CdGa4As4S (R3m)
functional: HSE06+D3
computed minimum vertical gap between the valence and conduction bands: 1.47 eV
crystallographic density D_x: 5.34 g/cc
E_hull (compound itself excluded from the hull): 10 meV per atom

BaLaGaO4 (P212121)
functional: DFT-HSE06
computed minimum vertical gap between the valence and conduction bands: 5.66 eV

MgBe2Te3 (Cc)
functional: DFT-HSE06
computed minimum vertical gap between the valence and conduction bands: 3.13 eV
computed electronic band gap E_g with SOC included: 2.50 eV

Ca2Ta2O7 (Fd-3m)
functional: DFT-HSE06
computed minimum vertical gap between the valence and conduction bands: 3.85 eV
crystallographic density D_x: 6.48 g/cc
E_hull (compound itself excluded from the hull): 14 meV per atom

SrMg2P2 (P-3m1)
functional: DFT-HSE06
computed minimum vertical gap between the valence and conduction bands: 2.99 eV
computed electronic band gap E_g with SOC included: 2.09 eV
crystallographic density D_x: 2.85 g/cc
E_hull (compound itself excluded from the hull): -123 meV per atom

Mg2TeO5 (C2/c)
functional: DFT-HSE06
computed minimum vertical gap between the valence and conduction bands: 4.56 eV

Dy2O2IBr (P4mm)
functional: DFT-HSE06
remark: 4f levels left out
computed minimum vertical gap between the valence and conduction bands: 4.68 eV

Sr3Lu4O9 (R32)
functional: DFT-HSE06
computed minimum vertical gap between the valence and conduction bands: 4.71 eV

TiNb2O6 (Pmn21)
functional: DFT-r2SCAN
computed minimum vertical gap between the valence and conduction bands: 0.56 eV

Ge2Te3 (C2/m)
functional: DFT-HSE06
computed minimum vertical gap between the valence and conduction bands: 1.32 eV

Cu2SiSe2S (Cmc21)
functional: DFT-HSE06
computed minimum vertical gap between the valence and conduction bands: 2.20 eV
computed electronic band gap E_g with SOC included: 1.93 eV
crystallographic density D_x: 4.81 g/cc
E_hull (compound itself excluded from the hull): 22 meV per atom

zircon ThGeO4
functional: DFT-HSE06
computed minimum vertical gap between the valence and conduction bands: 5.99 eV
computed electronic band gap E_g with SOC included: 5.73 eV

orpiment (As2S3) (P21/c)
functional: DFT-HSE06
computed minimum vertical gap between the valence and conduction bands: 2.94 eV
computed electronic band gap E_g with SOC included: 2.72 eV
experiment: band gap = 2.5 eV (monoclinic); As2S3 (phase not stated): smallest direct gap = 2.9 eV (single crystal, optical absorption and reflectivity)

spinel LiCrGeO4 (Imma)
functional: DFT-HSE06
computed minimum vertical gap between the valence and conduction bands: 4.95 eV
computed electronic band gap E_g with SOC included: 4.47 eV

InSbSe (P-3m1)
functional: DFT-HSE06
computed minimum vertical gap between the valence and conduction bands: 0.43 eV

ZnGe(SO4)3 (R3c)
functional: DFT-HSE06
computed minimum vertical gap between the valence and conduction bands: 4.95 eV

luzonite (Cu3AsS4)
functional: r2SCANh
computed minimum vertical gap between the valence and conduction bands: 0.91 eV
computed electronic band gap E_g with SOC included: 0.78 eV
crystallographic density D_x: 4.52 g/cc
E_hull (compound itself excluded from the hull): -4 meV per atom
experiment: band gap = 1.2 eV, density = 4.438 g/cm³ (luzonite, calculated from lattice constants, X-ray cell)

Li2PbSiS4 (I-42m)
functional: DFT-HSE06
computed minimum vertical gap between the valence and conduction bands: 3.10 eV
experiment: band gap = 2.51 eV (tetragonal)

HCl phase III
functional: DFT-HSE06
computed minimum vertical gap between the valence and conduction bands: 7.26 eV

Ba2Zn7F18 (P-1)
functional: DFT-HSE06
computed minimum vertical gap between the valence and conduction bands: 6.78 eV
computed electronic band gap E_g with SOC included: 6.74 eV

GdInSe2 (R-3m)
functional: DFT-HSE06
computed minimum vertical gap between the valence and conduction bands: 1.29 eV
computed electronic band gap E_g with SOC included: 1.26 eV

Na2HgF6 (Pnnm)
functional: DFT-HSE06
computed minimum vertical gap between the valence and conduction bands: 3.19 eV

HfSiO4 (I41/amd)
functional: r2SCANh
computed minimum vertical gap between the valence and conduction bands: 7.36 eV
computed electronic band gap E_g with SOC included: 6.98 eV
crystallographic density D_x: 6.99 g/cc
E_hull (compound itself excluded from the hull): -41 meV per atom
experiment: density = 7 g/cm³ (tetragonal, 298 K); HfSiO4 (amorphous): band gap = 6.0 eV

γ-Mg2GeO4
functional: r2SCAN0
computed minimum vertical gap between the valence and conduction bands: 6.70 eV
computed electronic band gap E_g with SOC included: 6.69 eV
crystallographic density D_x: 4.48 g/cc
E_hull (compound itself excluded from the hull): -23 meV per atom
experiment: density = 4.389 g/cm³ (spinel, single crystal, 298 K); Mg2GeO4 (spinel, Fd-3m): optical gap = 5.1 eV (film, spectroscopic ellipsometry)

Ca4Se3 (Pm-3m)
functional: r2SCAN+rVV10
computed minimum vertical gap between the valence and conduction bands: 0.80 eV

SiSeS (Ima2)
functional: DFT-HSE06
computed minimum vertical gap between the valence and conduction bands: 3.48 eV
computed electronic band gap E_g with SOC included: 3.21 eV

CdZn4Se4S (I-4)
functional: DFT-HSE06
computed minimum vertical gap between the valence and conduction bands: 2.26 eV
crystallographic density D_x: 5.10 g/cc
E_hull (compound itself excluded from the hull): 14 meV per atom

wurtzite BeO (P63mc)
functional: DFT-HSE06
computed minimum vertical gap between the valence and conduction bands: 9.58 eV
experiment: band gap = 10.6 eV

Cu2HgGeSe3S (Cm)
functional: DFT-HSE06
computed minimum vertical gap between the valence and conduction bands: 0.68 eV
crystallographic density D_x: 6.15 g/cc
E_hull (compound itself excluded from the hull): 6 meV per atom

imiterite (Ag2HgS2) (P21/c)
functional: DFT-HSE06
computed minimum vertical gap between the valence and conduction bands: 1.41 eV

BaCd2P2 (P-3m1)
functional: DFT-HSE06
computed minimum vertical gap between the valence and conduction bands: 1.49 eV
computed electronic band gap E_g with SOC included: 1.46 eV
crystallographic density D_x: 5.48 g/cc
E_hull (compound itself excluded from the hull): -86 meV per atom
experiment: band gap = 1.46 eV (powder, photoluminescence)

ZrO2 (Pca21)
functional: DFT-HSE06
computed minimum vertical gap between the valence and conduction bands: 5.64 eV
experiment: ZrO2 (monoclinic, P21/c): smallest direct gap = 5.3 eV (electron energy loss spectroscopy)